| compound | symmetry | case | theory | remark | result | measured |
|---|---|---|---|---|---|---|
| Na2HgSe2 | I4/mmm | - | DFT (r2SCAN) | without LO-TO splitting | highest zone-center phonon frequency 257 cm⁻¹ | - |
| Ta3Mo2WB6 | C2 | - | DFT (PBEsol) | - | volume 10.6 Å³ per atom | - |
| AuGeAs2 | C2/m | biaxial ε∥ = -0.75%, (010) plane | hybrid DFT (HSE06) | without LO-TO splitting | highest zone-center phonon frequency 260 cm⁻¹ | - |
| ZnCd4S2Te3 | R3m | - | DFT-LDA | - | volume 27.9 Å³ per atom | - |
| CaB2HfO6 | R-3c | - | DFT (r2SCAN) | - | static dielectric constant 10.4 | - |
| CuTaAl6 | P4/mmm | - | PET-MAD-S 1.6 (machine-learned potential) | - | lowest optical phonon at the zone centre (negative if imaginary) 57.70 cm⁻¹ | - |
| BaMgW2O8 | I-4m2 | - | DFT (PBEsol) | - | volume 16.1 Å³ per atom | - |
| Ru2NiAl3 | P4/mmm | - | DFT (r2SCAN) | - | resistivity times mean free path, ρλ (along c) 17.16 10⁻¹⁶ Ω m² | - |
| Cd3Zn4Se7 | R3m | - | Stillinger-Weber (force field) | - | bulk modulus 61 GPa | - |
| Mn5W | C2/m | - | AM05 | - | net magnetic moment 0.83 μB per atom | - |
| SiGe | Pmma | - | GFN1-xTB (tight binding) | - | volume 23.1 Å³ per atom | - |
| Ba4As2HBr | R-3m | - | hybrid DFT (HSE06) | - | lowest optical phonon at the zone centre (negative if imaginary) 28.30 cm⁻¹ | - |
| ScGe2 | Cmcm | biaxial ε∥ = +2%, (001) plane | hybrid DFT (HSE06) | - | calculated band gap 0.00 eV | unstrained ScGe2 (Cmcm): band gap 0 eV (a metal, no gap) |
| ZrAuZn | I4mm | - | SevenNet-0 (machine-learned potential) | doubtful: it relaxed to a cell whose proportions differ from the given one's by over 8% | elastic constant C11 121.9 GPa; elastic constant C12 128.2 GPa; elastic constant C13 117.6 GPa; elastic constant C33 147.7 GPa; elastic constant C44 22.12 GPa | - |
| GdSbO4 | P2/c | - | DFT (r2SCAN) | - | shear modulus (Hill average) 73.57 GPa; Young's modulus (Hill average) 186.2 GPa; largest spin moment on one atom 6.916 μB; Poisson's ratio (Hill average) 0.266; longitudinal speed of sound in a polycrystal 5.601 km/s; transverse speed of sound in a polycrystal 3.164 km/s | - |
| NbCoMo4 | Cmm2 | - | SCAN | - | calculated band gap 0.00 eV | - |